Computed values

We ran r2SCAN+rVV10 on silicon diselenide [P2₁/c, no. 14] and found that its elastic constant (C44) is 22.4 GPa, its elastic constant (C55) is 6.1 GPa, its elastic constant (C66) is 11.5 GPa, its elastic constant (C15) is 3.8 GPa, its elastic constant (C25) is -4.6 GPa and its elastic constant (C35) is -9.2 GPa. When Ir₃PdSi₄ [Pm, no. 6] is calculated with DFT (r2SCAN), the colour CIELAB (L*) is 71, the colour CIELAB (a*) is 0.00, the colour CIELAB (b*) is -1 and the colour CIELAB (C*) is 1. When EuCd₂Sb₂ [P3̄m1, no. 164] is calculated with hybrid DFT (HSE06), the computed least direct gap is 0.44 eV. Measurements on it find a band gap of 0.52 eV (4 K, infrared transmission edge). We ran DFT (r2SCAN) on Ta₂Nb₁₀RuAu₃ [Pmmm, no. 47] and found that its interband ε2 (3 eV) is 16 and its interband ε2 (5 eV) is 9.6. We ran DFT (r2SCAN) on Ag2TaNbO6 [P21212] and found that its r2SCAN gap without the coupling is 2.11 eV. We ran hybrid DFT (HSE06) on Co₂Mn₃Ti(PO₄)₆ [P1, no. 1] and found that its computed band gap is 2.15 eV. We ran hybrid DFT (HSE06) on Sr₂CuO₂I [R3̄m, no. 166] and found that its computed band gap is 4.07 eV. We ran DFT (r2SCAN) on MoMnCo₄ [F4̄3m, no. 216] and found that its electrons per atom (filled shells, Mo 4d) is 5.4, its band centre from the Fermi level (filled shells, Mo 4d) is -3.01 eV, its electrons per atom (filled shells, Mn 3d) is 5.6, its band centre from the Fermi level (filled shells, Mn 3d) is -2.79 eV, its electrons per atom (filled shells, Co 3d) is 7.8 and its band centre from the Fermi level (filled shells, Co 3d) is -3.04 eV. When PbTaSe₂ [P6̄m2, no. 187] is calculated with DFT (r2SCAN), the nearest neighbours (Ta–Se) is 2.60 Å and the nearest neighbours (Pb–Pb) is 3.47 Å. When Ca2MgAu [P4/mmm] is calculated with DFT (r2SCAN), the shear modulus is 17.2 GPa, the Young's modulus is 44.2 GPa, the Poisson ratio is 0.29, the density is 4.61 g/cm³, the hydrostatic bulk modulus is 32.7 GPa and the universal anisotropy index is 1.6. When HfNbO4 [I41md] is calculated with GW (G0W0@HSE06), the computed band gap is 2.09 eV. When Cs₆VCl₈ [Fm3̄m, no. 225] is calculated with r2SCAN+U+rVV10, the mean electron effective mass is 0.60 electron masses. When ZrPdCuIn [F-43m] is calculated with DFT (r2SCAN), the mean Bader basin volume (Zr) is 14.1 Å³, the mean Bader basin volume (Pd) is 20.4 Å³, the mean Bader basin volume (Cu) is 15.6 Å³ and the mean Bader basin volume (In) is 18.3 Å³. When CaLa₂Cu₂O₇ [I4/mmm, no. 139] is calculated with r2SCAN shifted to the HSE06 gap, the computed onset above band gap is 0.52 eV, the onset of direct absorption at 10 per μm is 2.23 eV, the direct absorption at 589 nm is 0.00 per μm and the efficiency of an ideal solar cell 0.5 μm thick by direct absorption is 13.8 %. We ran r2SCAN+rVV10 on FrHfCl₁₄ [P1, no. 1] and found that its resistivity times mean free path along worst axis is 605 ×10⁻¹⁶ Ω m² and its spin polarisation of current is -97 %. When tin(II) bromide [P6₃/m, no. 176] is calculated with r2SCAN + SOC, the r2SCAN gap with the coupling is 2.68 eV. In experiments on SnBr2 (Pnma), the band gap is 3.4 eV.